When monoclinic Bi2Sb2TeSe5 [Pm] is calculated with r2SCAN+rVV10, the net moment is 0.00 μB/atom.

We ran r2SCAN on the (010) surface plane of triclinic NaCuSn2F10·2H2O [P1] and found that its surface energy is 0.23 J/m2.

We ran r2SCAN on rhombohedral nickel molybdenum nitride Ni3Mo8N12 [R-3] and found that its energy of formation is -0.46 eV/atom.

We ran r2SCAN on the (211) surface plane of tetragonal titanium nickel phosphide TiNi4P2 [P42/mnm] and found that its surface energy is 1.80 J/m2.

We ran r2SCAN+D4 on the (0001) surface of Lu2SiBr2 [P-3m1] and found that its ionization energy is 4.48 eV.

When monoclinic magnesium tungsten nitride MgWN2 [P21/m] is calculated with r2SCAN, the bulk modulus is 246 GPa.

When tetragonal magnesium zinc telluride MgZnTe2 [I-42d] (light: 450, lifetime: 1, gap: HSE06, bands: semilocal) is calculated with AMSET (on r2SCAN's bands), the mobility of electrons in the cell is 318.7 cm²/(V s) and the mobility of holes in the cell is 36.6 cm²/(V s).

We ran r2SCAN+rVV10 on pyrite-type copper disulfide and found that its energy of formation is -0.21 eV/atom.

When the (001) surface plane of tetragonal HfHO [P-4m2] is calculated with r2SCAN, the surface energy is 1.54 J/m2.

We ran r2SCAN+rVV10 on hexagonal scandium selenite (Sc2(SeO3)3) [P63/m] and found that its density is 3.69 g/cm³, its energy above competing phases is -16 meV/atom and its cohesive energy is 4.99 eV/atom.

We ran r2SCAN+U+rVV10 on orthorhombic Mg2GeSiO6 [I212121] (spin-paired calculation) and found that its volume is 9.8 Å³/atom.

We ran r2SCAN+rVV10 on the (100) surface of C5H4 [P21/m] and found that its surface energy is 0.16 J/m2.

When tetragonal Hf7Ta7O12H10 [P-4m2] is calculated with r2SCAN+rVV10, the volume is 10.2 Å³/atom.

When tetragonal cuprous ferrite (CuFeO2) [I-42d] is calculated with HSE06, the mean altermagnetic splitting in HSE06 is 0.032 eV.

We ran r2SCAN on BiInO3 [Pbam] and found that its volume is 14.3 Å³/atom. Measurements on BiInO3 (Pna21) find a volume of 13.99 Å³/atom (diffraction).

We ran r2SCAN on Mg2BN2F [R-3m] and found that its electronic permittivity by r2SCAN is 2.67.

We ran r2SCAN on Pb2HfReO6 [C2/m] and found that its volume is 13.4 Å³/atom.

When rhombohedral Al4Si2C5 [R-3m] is calculated with HSE06, the computed least direct gap is 2.51 eV.

We ran r2SCAN+rVV10 on ScVMoO7 [P21/c] and found that its energy of formation is -2.72 eV/atom.

When monoclinic CaY2Po4 [C2/m] is calculated with HSE06, the computed least direct gap is 1.59 eV.

When monoclinic HgGaTe2I [Cm] is calculated with r2SCAN+rVV10, the bulk modulus is 22 GPa.

We ran r2SCAN on the (210) surface plane of cubic scandium nickel iridium silicide Sc6Ni8Ir8Si7 [Fm-3m] (spin-paired calculation) and found that its surface energy is 2.20 J/m2.

When triclinic barium titanium gallium nitride BaTi5GaN2 [P-1] is calculated with r2SCAN, the volume is 18.1 Å³/atom.

When monoclinic strontium scandium zirconium nitride SrScZrN3 [P21/m] is calculated with r2SCAN, the volume is 13.5 Å³/atom.

When cubic intermetallic MgHf3Mo [P213] is calculated with r2SCAN, the density is 10.75 g/cm³, the energy above competing phases is 263 meV/atom, the cohesive energy is 5.07 eV/atom and the states at Fermi level is 1.16 per eV per atom.

We ran r2SCAN+U on monoclinic copper manganese titanium oxide Cu2MnTiO6 [P2/m] (remark: the magnetic order is undecided) and found that its net moment is 0.00 μB/atom.

When Li4MnTiTa3S9 [R3m] is calculated with r2SCAN+rVV10, the density is 5.58 g/cm³, the energy above competing phases is 31 meV/atom, the cohesive energy is 5.19 eV/atom and the states at Fermi level is 0.12 per eV per atom.

When rhombohedral magnesium chromium fluoride MgCrF6 [R-3] is calculated with r2SCAN+U, the bulk modulus is 28 GPa.

When tetragonal intermetallic TiVPt2 [I4/mmm] is calculated with r2SCAN, the largest atomic moment is 1.84 μB, the magnetisation is 0.00 T, the size of the spin polarisation at Fermi level is 0.00 % and the lead of parallel spins over the best other order is -106 meV per magnetic atom.

We ran r2SCAN on the (211) surface plane of cubic intermetallic Mo3Mn [Fm-3m] and found that its surface energy is 2.79 J/m2.

When monoclinic iridium diphosphide (IrP2) [P21/c] is calculated with r2SCAN+rVV10, the energy of formation is -0.83 eV/atom.

When rhombohedral FeScSb2O6 [R3] is calculated with r2SCAN+U+rVV10, the largest atomic moment is 4.01 μB, the magnetisation is 0.00 T and the lead of parallel spins over the best other order is -7 meV per magnetic atom.